| Crystal | Space group | System | observed | Functional | Remark | Calculated band gap [eV] |
|---|---|---|---|---|---|---|
| ferroelectric orthorhombic HfO₂ | - | -2.4% strain applied along the [010] axis | HfO2 (phase not stated): band gap = 6.0 eV (gate dielectric) | PBE | - | 4.4 |
| rhombohedral CNTiZr | R3m | - | - | r2SCAN | - | 0.0 |
| rhombohedral Bi₂O₆SnZn | R3 | - | - | HSE06@PBE | - | 4.3 |
| tetragonal BiGdO₈V₂ | I4̄m2 | - | BiGdO8V2 (alloy, I41/amd): band gap = 2.6 eV (diffuse reflectance) | HSE06 | - | 4.1 |
| monoclinic GeSeSn₂Te₂ | P2₁/m | - | - | GLLB-SC | - | 0.5 |
| orthorhombic BaHfPt₂ | Amm2 | - | - | PBE | - | 0.0 |
| cubic Al₃Au | Pm3̄m | - | - | PBEsol+SOC | - | 0.0 |
| orthorhombic CMoSnTi | Pmm2 | pressurized to 6 GPa | - | r²SCAN+rVV10 | - | 0.0 |
| triclinic GeN₄OSeSi₃ | P1 | -1.5% (100) biaxial strain | - | revTPSS | - | 3.8 |
| tetragonal BInN₂ | P4̄m2 | +1% strain applied along the [110] axis | - | GW (G₀W₀@PBE) | - | 1.4 |
| CoNiGe2 | Pmc21 | - | - | AM05 | - | 0.0 |
| tetragonal Al₂AsSb | P4̄m2 | +1% (001) biaxial strain | - | PBEsol0 | - | 2.0 |
| InGa2P3 | I-4m2 | - | - | PBE | - | 1.2 |
| trigonal Mo₃S₃Se₅W | P3m1 | +3% (0001) biaxial strain | - | PBE+D3(BJ) | - | 0.3 |
| tetragonal Ca₂O₆SnTi | P4/mmm | - | - | B3LYP | - | 3.7 |
| S₃SeW₂ | - | two-dimensional crystal | - | PBE0@PBE | - | 2.9 |
| ferroelectric orthorhombic O₂Zr | - | - | O2Zr (phase not stated): band gap = 5.8 eV (gate oxide) | PBE0 | - | 6.3 |
| cubic AlBa₂OsSe₆ | Fm3̄m | - | - | PBEsol | - | 0.0 |
| orthorhombic AsClGaLi | I2₁2₁2₁ | pressurized to 1.5 GPa | - | HSE06@PBE | doubtful: the step to a band edge, which was taken from another method's bands, may not hold here | 1.8 |
| tetragonal NbO₆ScSr₂ | P4/mmm | - | - | PBEsol+U | - | 2.4 |
| HfZrO4 | P21 | +0.8% biaxial strain in the (100) plane | - | HSE06@PBE | - | 5.6 |
| WZ InP | - | - | InP (P63mc): band gap = 1.42 eV (nanostructure, 300 K, photoluminescence) | SCAN | - | 1.1 |
| hexagonal HfReS₂Se₂ | P6̄m2 | +2.4% (0001) biaxial strain | - | PBE | - | 0.0 |
| trigonal K₂O₇Pb₂Si₂ | P3̄ | - | - | HSE06@PBE | - | 4.3 |
| monoclinic Hf₂Li₆O₇ | C2/c | -3% (001) biaxial strain | - | HSE06@PBE | - | 6.0 |
| Ni2PtPd | C2/m | -2% biaxial strain in the (001) plane | - | PBEsol | - | 0.0 |
| tetragonal CsLaMoO₅ | P4/nmm | pressurized to 3 GPa | - | HSE06@PBE | - | 4.9 |
| Sr2N | R-3m | on the lattice of Ca2N | - | LAK | - | 0.0 |
| rhombohedral Al₂AsP | R3m | +1.2% (0001) biaxial strain | - | WC | - | 1.3 |
| O₄WZn | - | two-dimensional crystal, in-plane strain: +1%, biaxial | - | LDA | - | 3.4 |
| trigonal GaIn₂Te₄ | P3m1 | - | - | r²SCAN+D3(BJ) | - | 0.0 |
| monoclinic O₄SiSn | P2 | +2.4% (010) biaxial strain | - | PBE+D3(BJ) | - | 2.1 |